Simulation summary

At the HSE level, WTiZrSnS8 in P-1 shows a formation energy from the elements of -0.96 eV atom⁻¹.

According to GGA-PBEsol, Mg2CuSn in P4/mmm (remark: without LO-TO splitting) has a highest-frequency Γ mode without LO–TO splitting of 257 cm^-1.

At the HSE level, BaSrMg<sub>4</sub>In<sub>2</sub>Ga<sub>2</sub> in Amm2, #38 shows a density of electronic states g(E) within roughly 0.2 eV on either side of the Fermi level of 0.446 states/eV per atom.

At the GGA-PBEsol level, BaRa<sub>3</sub>Pd<sub>2</sub>O<sub>6</sub> in C2, #5 shows a formation energy from the elements of -1.93 eV atom⁻¹.

At the QSGW level, PbSnO<sub>3</sub> (lead metastannate) in R-3c, #167 shows a computed minimum direct energy gap of 4.647 eV. Measurements on PbSnO3 (Fd-3m) find a band gap of 2.8 eV (powder, UV-vis diffuse reflectance).

At the SevenNet-0 (machine-learned potential) level, BaAuSi<sub>3</sub> in I4mm, #107 shows a G<sub>VRH</sub> of 15.68 GPa, a Hill Young's modulus E<sub>H</sub> of 44.04 GPa, a c<sub>11</sub> of 93.45 GPa, a c<sub>12</sub> of 68.13 GPa, a c<sub>13</sub> of 64.93 GPa and a c<sub>33</sub> of 108.2 GPa.

At the MS-PBEl level, CsCaP in P4/nmm (at 8 GPa) shows a computed minimum direct energy gap of 1.971 eV.

According to HSE, TiTaNbC<sub>3</sub> in Imm2, #44 has a density of electronic states g(E) within roughly 0.4 eV on either side of the Fermi level of 0.246 states/eV per atom.

According to HSE, Ca<sub>2</sub>AuO<sub>2</sub>Br in R-3m, #166 has a computed band gap E<sub>g</sub> of 4.11 eV.

According to LDA, RbAlC<sub>2</sub>O<sub>6</sub> in R-3, #148 has an average volume per atom of 11.7 Å3/atom.

At the GGA-PBEsol level, HfZrCo2Zn in Imm2 (+2.25% uniaxial strain along [010], other dimensions held) shows a density of electronic states g(E) within roughly 0.2 eV on either side of the Fermi level of 0.895 states/eV per atom, a ΔE vs. the undeformed cell of 6.304 meV atom⁻¹ and an axial stress under uniaxial loading (tensile positive) of 5.765 GPa.

At the GGA-PBEsol level, Ti<sub>4</sub>CuAg in P4/mmm, #123 shows a ρλ along the c-axis of 19.95 10⁻¹⁶ Ω m².

According to r²SCAN+rVV10, TaAu<sub>2</sub> in I4/mmm, #139 has a formation energy from the elements of 0.02 eV atom⁻¹.

At the r²SCAN level, ScTiMn<sub>4</sub> in F-43m, #216 (remark: doubtful; without LO-TO splitting) shows a highest-frequency Γ mode without LO–TO splitting of 352 cm^-1.

At the GGA-PBEsol level, Ga<sub>4</sub>S<sub>4</sub>TeSe in Imm2, #44 shows a formation energy from the elements of -0.60 eV atom⁻¹.

According to PET-OMat-S (machine-learned potential), MgZnO<sub>2</sub> in P-4m2, #115 (-1% biaxial strain parallel to (001)) has an average volume per atom of 12.2 Å3/atom.

At the rSCAN level, Ta<sub>2</sub>NbWC<sub>2</sub> in P3m1, #156 shows a formation energy from the elements of -0.53 eV atom⁻¹.

According to r²SCAN+SOC, MgWRh2 in P4/mmm has a formation energy from the elements of -0.32 eV atom⁻¹.

According to GGA-PBEsol, NaBaOH in P4/nmm, #129 has a min. optical phonon freq. at Γ (imag. as negative) of 46.94 cm^-1.

According to GGA-PBEsol, Mg<sub>2</sub>AgZn<sub>3</sub> in R-3m, #166 has an average volume per atom of 16.4 Å3/atom.

At the optB86b-vdW level, MoPd<sub>3</sub>Zn<sub>2</sub> in P4/mmm, #123 (remark: doubtful: it includes the strain energy of another functional's geometry) shows a formation energy from the elements of -0.36 eV atom⁻¹.

According to r²SCAN, Nb<sub>6</sub>Pt<sub>3</sub>CuNi<sub>2</sub> in C2/m, #12 (at 10 gigapascals) has a min. optical phonon freq. at Γ (imag. as negative) of 92.82 cm^-1.

According to PET-OMAD-S (machine-learned potential), beta-tungsten diphosphide (+1% biaxial strain parallel to (001)) has a ΔE vs. the undeformed cell of 3.098 meV atom⁻¹ and a ⟨σ<sub>∥</sub>⟩ (tension positive) of 3.449 GPa.

According to r²SCAN, Mg<sub>2</sub>GeO<sub>4</sub> (magnesium orthogermanate) in Fddd, #70 has a hole conductivity effective mass (directional harmonic mean) of 1.479 m_e and an E − E(Fd-3m) of 136.7 meV atom⁻¹.